PtSnS (space group Pca21); r2SCAN; formation enthalpy: -0.7 eV/atom
NaBTeO5 (space group P-1); r2SCAN; formation enthalpy: -1.7 eV/atom
Cs2CuIrBr6 (space group Fm-3m); r2SCAN+rVV10; formation enthalpy: -1.0 eV/atom
Y2RuTe2 (space group I-42d); r2SCAN+rVV10; formation enthalpy: -1.1 eV/atom
Cs<sub>2</sub>NiAuO<sub>4</sub> (space group C2/m); r2SCAN+U; formation enthalpy: -1.1 eV/atom
AgFe3Se5 (space group Pc); r2SCAN; formation enthalpy: -0.3 eV/atom
Nb<sub>3</sub>SeBr<sub>7</sub> (space group P3m1); r2SCAN; formation enthalpy: -1.2 eV/atom
Bi<sub>4</sub>MgTe<sub>7</sub> (space group P-3m1); r2SCAN+rVV10; formation enthalpy: -0.4 eV/atom
Zr<sub>2</sub>NiAl<sub>4</sub>Si<sub>2</sub> (space group I4/mmm); PBE; formation enthalpy: -0.5 eV/atom
BaSrLu<sub>2</sub>O<sub>5</sub> (space group Cmcm); r2SCAN; formation enthalpy: -3.4 eV/atom
YHfPt2 (space group Pmmn); r2SCAN; formation enthalpy: -1.2 eV/atom
thiospinel CuTi<sub>2</sub>S<sub>4</sub> (space group Fd-3m); r2SCAN; formation enthalpy: -1.4 eV/atom
CsNi<sub>2</sub>AuSe<sub>4</sub> (space group Cmmm); r2SCAN+rVV10; formation enthalpy: -0.5 eV/atom
EuBe<sub>2</sub>N<sub>2</sub> (space group I4/mcm); r2SCAN; formation enthalpy: -1.2 eV/atom
K2PtCl6-type Rb<sub>2</sub>GeCl<sub>6</sub>; PBE; formation enthalpy: -1.4 eV/atom
Cs3Pd2O4 (space group Cmcm); r2SCAN+rVV10; formation enthalpy: -1.2 eV/atom
Ca<sub>2</sub>Rh<sub>9</sub>B<sub>6</sub> (space group P6/mmm); r2SCAN; formation enthalpy: -0.6 eV/atom
LiPdRhF6 (space group P-31c); r2SCAN; formation enthalpy: -2.0 eV/atom
Na<sub>2</sub>TlBSe<sub>4</sub> (space group I-4); r2SCAN; formation enthalpy: -0.7 eV/atom
BaCd<sub>2</sub>P<sub>2</sub> (space group I4/mmm); r2SCAN+rVV10; formation enthalpy: -0.7 eV/atom
KBF<sub>4</sub> (space group P-3m1); r2SCAN+rVV10; formation enthalpy: -3.2 eV/atom; vs experimental value: KBF4 (Pnma): formation enthalpy -1884 kJ/mol (298 K, solution calorimetry in hydrofluoric acid)
LiScO<sub>2</sub> (space group I4<sub>1</sub>/amd); PBE; formation enthalpy: -3.0 eV/atom
Ra2BiNbO6 (space group Cm); HSE06; formation enthalpy: -2.4 eV/atom
Hg<sub>2</sub>MnI<sub>6</sub> (space group P4<sub>2</sub>/nmc); r2SCAN+U+rVV10; formation enthalpy: -0.5 eV/atom